Calculated properties

r²SCAN+rVV10 predicts that CaAs2O6 in No. 162 has an E_form of -2.00 eV per atom.

DFT (r2SCAN) gives LiMn2P2 in No. 115 an E_form of -0.48 eV per atom.

DFT (r2SCAN) predicts that LaIrGe in No. 187 has an E_form of -0.87 eV per atom.

DFT (r2SCAN) predicts that La2B3N3 in No. 189 has an E_form of -0.84 eV per atom.

DFT (PBE) gives Cs2ZnSb4 in I-42d an E_form of -0.27 eV per atom.

r²SCAN+rVV10 gives SrGa2H2 in No. 164 an E_form of -0.53 eV per atom.

r²SCAN+rVV10 gives SbSeI in No. 156 an E_form of -0.32 eV per atom. In experiments on SbSeI (Pnma), the formation enthalpy is -77.31 kJ/mol (powder, 298 K, electromotive force).

hybrid DFT (HSE06) predicts that RbScW2O8 in No. 164 has an E_form of -2.55 eV per atom.